First-principles data

CsH5HfO5 (No. 8) | DFT (r2SCAN) | cell volume per atom 11.3 Å³/atom
Na2NbS4Ta (No. 187) | DFT (r2SCAN) | cell volume per atom 17.7 Å³/atom
PbS (No. 63) | r2SCAN+rVV10 | cell volume per atom 25.8 Å³/atom; vs observed: PbS (Fm-3m): volume = 26.15 Å³/atom (diffraction)
BeGa2O4 (Fd-3m) | DFT (r2SCAN) | cell volume per atom 9.0 Å³/atom
ClNO2Rb2 (No. 8) | HSE06+D3 | cell volume per atom 25.5 Å³/atom
Mg3Pt4Sb4 (No. 215) | DFT (r2SCAN) | cell volume per atom 22.0 Å³/atom
Li4O5Tc (No. 87) | hybrid DFT (HSE06) | cell volume per atom 8.6 Å³/atom
CN3TaZr3 (No. 221) | DFT (r2SCAN) | cell volume per atom 11.9 Å³/atom
CNNaS (No. 160) | DFT (r2SCAN) | cell volume per atom 19.6 Å³/atom; vs observed: CNNaS (Pnma): volume = 19.36 Å³/atom (diffraction)
Mg6SnSi2 (Immm), no spin | DFT (r2SCAN) | cell volume per atom 22.7 Å³/atom
Li2Be2Se3 (R-3m) | HSE06+D3 | cell volume per atom 16.8 Å³/atom
Ag3Br2Cl2I (No. 12) | r2SCAN+D4 | cell volume per atom 25.6 Å³/atom
TiNF (Imma) | r2SCAN+rVV10 | cell volume per atom 12.4 Å³/atom
HgPbSnTe3 (No. 160) | r2SCAN+rVV10 | cell volume per atom 34.0 Å³/atom
MoO4Sn (No. 198) | r2SCAN+rVV10 | cell volume per atom 15.6 Å³/atom
InLiPd2 (No. 139) | DFT (r2SCAN) | cell volume per atom 15.5 Å³/atom
Br5I2LaRa2 (No. 11) | r2SCAN+rVV10 | cell volume per atom 35.8 Å³/atom
CsSbTe (No. 11) | r2SCAN+rVV10 | cell volume per atom 45.2 Å³/atom
AgNaO4Sc2 (No. 164) | r2SCAN+rVV10 | cell volume per atom 12.6 Å³/atom
O4ScTa (No. 109) | DFT (r2SCAN) | cell volume per atom 11.9 Å³/atom
MgGaSn (F-43m) | DFT-PBEsol | cell volume per atom 25.2 Å³/atom
GeF2 (C2221), no spin | DFT (r2SCAN) | cell volume per atom 18.7 Å³/atom; vs observed: GeF2 (P212121): volume = 16.73 Å³/atom (diffraction)
Cu4KRbSi2 (No. 156) | DFT (r2SCAN) | cell volume per atom 23.5 Å³/atom
CdGaPS (Pmn21) | hybrid DFT (HSE06) | cell volume per atom 22.7 Å³/atom